Computed values

HSEsol gives Mg8Cd7SnTe8Se8 (space group P1) a formation energy of -0.87 eV per atom. r2SCAN gives CaCu2Ge2 (space group I4/mmm) a formation energy of -0.41 eV per atom. r2SCAN+rVV10 predicts that monoclinic K3GaTe3 (space group P21/c, monoclinic) has a formation energy of -1.04 eV per atom. r2SCAN predicts that Mg2CdZn2S5 (space group Cmc21) has a formation energy of -1.21 eV per atom. r2SCAN gives orthorhombic ScNiGe (space group Pnma, orthorhombic) a formation energy of -0.85 eV per atom. PBEsol gives monoclinic Sc6Bi5Te (space group C2/m, monoclinic) a formation energy of -0.82 eV per atom. r2SCAN+rVV10 predicts that orthorhombic SiSe (silicon monoselenide) (space group Pnma, orthorhombic) has a formation energy of 0.03 eV per atom. HSE06 predicts that triclinic ZnSnP2O7 (space group P-1, triclinic) has a formation energy of -2.02 eV per atom. r2SCAN+rVV10 predicts that monoclinic ZrS3 (zirconium trisulfide) (space group P21/m, monoclinic) has a formation energy of -1.44 eV per atom. As measured, ZrS3 (P21/m) has a formation enthalpy of -619.8 kJ/mol (powder, assessed value from Chemical Thermodynamics of Zirconium). r2SCAN gives hexagonal Nb2Mn3Al (space group P63/mmc, hexagonal) a formation energy of -0.19 eV per atom. r2SCAN gives orthorhombic Sc3InO2 (space group Pmmn, orthorhombic) a formation energy of -2.30 eV per atom. r2SCAN+rVV10 predicts that tetragonal Ta5Se2 (space group I4/mmm, tetragonal) has a formation energy of -0.47 eV per atom. HSE06 gives monoclinic La2GaN3 (space group C2/c, monoclinic) a formation energy of -1.11 eV per atom. r2SCAN+rVV10 gives orthorhombic Sr3GaP3 (space group Cmce, orthorhombic) a formation energy of -1.20 eV per atom. r2SCAN gives monoclinic FeRh6B3 (space group Cm, monoclinic) a formation energy of -0.29 eV per atom. r2SCAN+rVV10 predicts that orthorhombic La2Ga2Si (space group Cmcm, orthorhombic) has a formation energy of -0.82 eV per atom. r2SCAN gives monoclinic Bi8V7MoO32 (space group C2, monoclinic) a formation energy of -2.06 eV per atom. r2SCAN predicts that triclinic Sr7CaRu8F48 (space group P-1, triclinic) has a formation energy of -2.86 eV per atom. r2SCAN predicts that rhombohedral NaBiTe2 (space group R-3m, rhombohedral) has a formation energy of -0.65 eV per atom. r2SCAN predicts that Ag2GeS3 (space group Cmc21) has a formation energy of -0.30 eV per atom. When Ag2GeS3 (Cmc21) is measured, the formation enthalpy is -198 kJ/mol (298 K, EMF). r2SCAN predicts that tetragonal TaMn3Pt12 (space group P4/mmm, tetragonal) has a formation energy of -0.59 eV per atom. r2SCAN predicts that tetragonal Mn3Al2Ge (space group P4/mmm, tetragonal) has a formation energy of -0.21 eV per atom. r2SCAN+U+rVV10 predicts that rhombohedral Hg2NiTeO6 (space group R-3, rhombohedral) has a formation energy of -0.93 eV per atom. PBE0 gives zinc metagermanate ilmenite a formation energy of -1.65 eV per atom. r2SCAN predicts that KPdSn2 (space group Cmcm) has a formation energy of -0.42 eV per atom. r2SCAN+rVV10 gives orthorhombic Zn2TaN3 (space group Pmc21, orthorhombic) a formation energy of -0.60 eV per atom. r2SCAN predicts that rhombohedral Ca2Mg7 (space group R-3m, rhombohedral) has a formation energy of -0.06 eV per atom. r2SCAN+rVV10 predicts that rhombohedral Ge2Te3 (space group R-3m, rhombohedral) has a formation energy of -0.01 eV per atom. HSE06 predicts that rhombohedral Sc3InS6 (space group R3, rhombohedral) has a formation energy of -1.74 eV per atom. r2SCAN predicts that HfReSi (space group P-62m) has a formation energy of -0.85 eV per atom. r2SCAN gives rhombohedral Ba3(BO3)2 (barium orthoborate) (space group R-3c, rhombohedral) a formation energy of -3.02 eV per atom. r2SCAN gives Bi2(SeO3)3 (space group P21/c) a formation energy of -1.05 eV per atom. As measured, Bi2(SeO3)3 (phase not stated) has a formation enthalpy of -1403.2 kJ/mol, or -1.0388 eV/atom (298.15 K, mean of two calorimetric determinations, calorimetry).